Simulation summary

DFT (PBEsol) predicts that the (110) surface of Co3IrRu in I4mm (film thickness 3.7 Å) has a work function of 5.06 eV.

PBE+D3 predicts that N substituting for C in a sheet of C (1 in 32) (remark: doubtful) has a work function of 3.54 eV.

r2SCAN meta-GGA predicts that the (100) surface of ScLa3 in Imm2 (film thickness 9.0 Å) has a work function of 2.83 eV.

r2SCAN+D3(BJ) predicts that an atomically thin sheet of VMoWS6 in Cm (2-layer-thick film) has a work function of 5.93 eV.

DFT-LDA gives the (110) surface of L10 iron platinum (film thickness 3.8 Å) a work function of 5.37 eV.

DFT (PBEsol) gives the (010) surface of CoSc3C4 in Immm (film thickness 10.7 Å) a work function of 3.95 eV.

DFT (PBEsol) gives the (010) surface of orthorhombic palladium monosilicide (film thickness 6.9 Å) a work function of 4.66 eV.

DFT (PBEsol) gives the (11-20) surface of molybdenum mononitride in P63/mmc (film thickness 7.1 Å) a work function of 4.29 eV. In experiments on MoN (phase not stated), the work function is 5.33 eV (capacitor top electrode material).

DFT-LDA predicts that a (010) film of Ni4GeSi (about 10 Å thick (on the ordered crystal's own axes), with Ti for the outermost Ge) has a work function of 3.69 eV.

DFT-LDA gives the (100) surface of CoTiSi in Pnma (film thickness 12.2 Å) a work function of 5.01 eV.

DFT (PBEsol) predicts that the (100) surface of BaAg2As2 in I4/mmm (6.7 Å film) has a work function of 3.61 eV.

optB86b-vdW predicts that the (110) surface of galena (lead monosulfide) in Fm-3m (film thickness 10.4 Å) has a work function of 4.39 eV. Experiment gives PbS (Fm-3m) a work function of 4.8 eV.

DFT (PBE) gives a sheet of Hf2TaS5Se in Cm (2 layers) (remark: doubtful) a work function of 5.11 eV.

DFT-LDA gives a film, in (001) orientation, of HgNa (around 8 Å in thickness) a work function of 3.24 eV.

DFT (PBE) predicts that the (001) surface of FeMnGe2 in P21 (film thickness 14.1 Å) has a work function of 4.42 eV.

DFT (PBE) predicts that the (11-20) surface of CoIr in R-3m (film thickness 4.0 Å) (remark: not the ground state) has a work function of 4.56 eV.

DFT (PBEsol) gives the (100) surface of MnP-type nickel monogermanide (film thickness 8.0 Å) a work function of 4.70 eV.

DFT (PBEsol) predicts that the (100) surface of PdPtSi in I-4m2 (film thickness 8.1 Å) has a work function of 5.07 eV.

DFT (PBE) predicts that the (110) surface of Fe2CoNi in P4/mmm (6.1 Å film) has a work function of 4.87 eV.

DFT (PBE) predicts that a (001) film of Ca2CuO3 (about 12 Å thick, with Mg for the outermost Ca) has a work function of 3.80 eV.

DFT (PBEsol) predicts that the (010) surface of AgAuPt2 in C2/m (film thickness 5.6 Å) has a work function of 5.11 eV.

DFT-LDA gives an atomically thin sheet of TiSSe in P3m1 (4-layer-thick film) (remark: doubtful) a work function of 5.78 eV.

DFT (PBE) gives the (11-20) surface of MoHfN2 in P-6m2 (film thickness 9.0 Å) a work function of 2.79 eV.

DFT-LDA gives the (001) surface of indium metal in I-43d (film thickness 3.9 Å) a work function of 4.47 eV. Experimentally, In (tetragonal, I4/mmm) has a work function of 4.12 eV.

DFT-LDA predicts that the (001) surface of Sr2AgO4 in I4/mmm (12.5 Å film) has a work function of 4.46 eV.

optB88-vdW predicts that a sheet of TaWMoS6 has a work function of 5.86 eV.

DFT (PBEsol) gives a (111) film of Fe3Pt (about 11 Å thick) a work function of 5.04 eV.

DFT (PBE) gives a film, in (010) orientation, of chromium monoarsenide (thickness ~7 Å, P replacing the outermost As atoms) a work function of 4.60 eV.

PBE+D3(BJ) predicts that the (110) surface of magnesium silver antimonide in F-43m (film thickness 4.6 Å) has a work function of 3.93 eV.

DFT (PBE) gives the (001) surface of simple cubic germanium (film thickness 16.3 Å) a work function of 4.21 eV. Experiment gives Ge (diamond, Fd-3m) a work function of 4.7 eV ((001) face, UPS).

r2SCAN+SOC predicts that a film, in (10-10) orientation, of ReTiSi (slab thickness of about 8 Å, surface indexed in the ordered cell) has a work function of 4.57 eV.

DFT (PBE) gives an atomically thin sheet of W3TaS8 a work function of 5.76 eV.